Relaxed structures from a DFT study of α-Ga2O3 (R-3c) with Cl on 1.04% of the O sites (6.5×10²⁰ cm⁻³); periodic array of neutral dopants, at the undoped r2SCAN lattice

They can include metastable forms, forms that only their symmetry keeps from distorting, and reference structures, such as a clean host or a free molecule. Many lattices were held, and may come from another functional.

A doped cell (1 Cl, 64 Ga and 95 O atoms), relaxed in r2SCAN on the undoped crystal's lattice:
160
Lattice="9.971 5.7568 4.4812 -9.971 5.7568 4.4812 0 -11.5135 4.4812" pbc="T T T"
O 0.747 -1.58 1.128
O 0.995 1.413 1.159
Ga -0.009 -0.02 1.964
Ga -0.018 -2.882 2.54
Ga -2.505 1.436 2.544
Ga 2.489 1.43 2.637
O -3.467 -0.008 3.349
O -0.98 -4.331 3.358
O -3.245 -3.01 3.361
O 1.73 -2.998 3.358
O -0.758 -1.313 3.364
O 4.246 -1.328 3.392
O 1.508 -0.015 3.393
O -0.762 1.309 3.359
O 4.236 1.294 3.391
O -3.248 3.011 3.367
O 1.728 3.009 3.373
O -5.968 4.323 3.366
O -0.98 4.313 3.358
O 4.001 4.308 3.359
Ga 0.002 -5.78 4.169
Ga 2.502 -1.451 4.203
Ga -2.489 -1.447 4.188
Ga -4.974 2.886 4.181
Ga -0.013 2.875 4.194
Ga 4.993 2.88 4.189
Ga -4.944 0.022 4.731
Ga -2.485 -4.324 4.775
Ga 2.496 -4.329 4.78
Ga 0.003 -0.008 4.791
Ga 4.978 -0.001 4.807
Ga -7.5 4.234 4.773
Ga -2.489 4.319 4.785
Ga 2.488 4.317 4.777
Ga 7.478 4.319 4.779
Ga -0.113 -8.687 4.916
O -6.674 -2.691 5.55
O -6.709 -0.007 5.5
O -1.812 -8.766 5.631
O 0.743 -7.104 5.599
O -1.51 -5.774 5.592
O 3.465 -5.786 5.588
O 0.757 -4.47 5.588
O 5.729 -4.452 5.599
O -4.223 -4.449 5.605
O -1.733 -2.754 5.602
O 3.24 -2.759 5.606
O -3.995 -1.427 5.587
O 0.978 -1.449 5.612
O 5.955 -1.434 5.618
O -1.732 -0.131 5.603
O 3.241 -0.134 5.616
O 8.233 -0.136 5.605
O -4.217 1.573 5.593
O 0.753 1.568 5.602
O 5.742 1.57 5.61
O -6.474 2.878 5.601
O -1.51 2.878 5.601
O 3.469 2.878 5.601
O 8.452 2.878 5.601
O -4.217 4.184 5.61
O 0.753 4.189 5.601
O 5.742 4.187 5.593
O -1.732 5.888 5.6
O 3.241 5.891 5.587
O 8.233 5.892 5.598
O -3.995 7.184 5.616
O -6.709 5.764 5.703
Ga 2.495 -7.224 6.43
Ga -4.951 -2.878 6.415
Ga 0.003 -2.893 6.425
Ga 4.974 -2.881 6.427
Ga -2.489 1.438 6.418
Ga 2.488 1.44 6.426
Ga 7.478 1.438 6.424
Ga -7.5 1.523 6.43
Ga 0.003 5.764 6.412
Ga 4.978 5.758 6.396
Ga -2.515 -7.174 6.45
Ga -4.944 5.735 6.472
Ga -7.289 -1.191 6.827
Ga -4.971 -5.766 7.008
Ga -0.001 -5.762 7.014
Ga 4.971 -5.763 7.017
Ga -2.48 -1.438 7.017
Ga 2.482 -1.435 7.029
Ga 7.446 -1.423 7.034
Ga -4.974 2.871 7.022
Ga -0.013 2.882 7.009
Ga 4.993 2.877 7.014
Ga -2.489 7.204 7.015
Ga 2.502 7.208 7
O -3.241 -5.888 7.846
O 1.735 -5.896 7.83
O 6.711 -5.895 7.833
O -0.753 -4.191 7.834
O 4.219 -4.191 7.834
Cl -8.297 -2.878 7.842
O -3.463 -2.878 7.842
O 1.506 -2.878 7.842
O 6.486 -2.878 7.842
O 9.209 -1.594 7.822
O -5.692 -1.539 7.803
O -3.241 0.131 7.839
O -8.225 0.153 7.811
O -5.968 1.434 7.837
O -0.98 1.443 7.845
O 4.001 1.448 7.844
O -3.248 2.746 7.836
O 1.728 2.748 7.83
O -0.762 4.448 7.844
O 4.236 4.463 7.812
O 1.508 5.772 7.81
O -0.758 7.07 7.839
O 4.246 7.085 7.811
O -3.245 8.767 7.842
O 1.73 8.754 7.845
O -8.225 -5.91 7.873
O -5.692 -4.218 7.881
O 9.209 -4.163 7.862
O -0.753 -1.566 7.85
O 4.219 -1.566 7.85
O 1.735 0.139 7.854
O 6.711 0.138 7.851
O -3.467 5.765 7.854
Ga 2.489 4.327 8.566
Ga -2.48 -4.319 8.667
Ga 2.482 -4.322 8.655
Ga 7.446 -4.334 8.65
Ga -4.971 0.009 8.676
Ga -0.001 0.006 8.67
Ga 4.971 0.007 8.667
Ga -2.505 4.321 8.659
Ga -0.018 8.639 8.663
Ga -7.289 -4.566 8.858
Ga -2.515 1.418 9.234
Ga -0.009 5.776 9.239
Ga -4.951 -2.879 9.269
Ga 0.003 -2.863 9.259
Ga 4.974 -2.875 9.257
Ga 2.495 1.467 9.254
O 0.995 4.344 10.044
O 0.978 -4.308 10.072
O 5.955 -4.323 10.066
O -6.674 -3.066 10.135
O -1.733 -3.003 10.082
O 3.24 -2.997 10.078
O -4.223 -1.308 10.079
O 0.757 -1.287 10.096
O 5.729 -1.305 10.085
O -1.51 0.017 10.093
O 3.465 0.029 10.096
O 0.743 1.347 10.085
O -1.812 3.009 10.054
O 0.747 7.337 10.075
Ga -0.113 2.93 10.768
Ga -2.485 -1.433 10.909
Ga 2.496 -1.428 10.904
Ga 0.002 0.023 11.515
O -0.98 -1.426 12.326
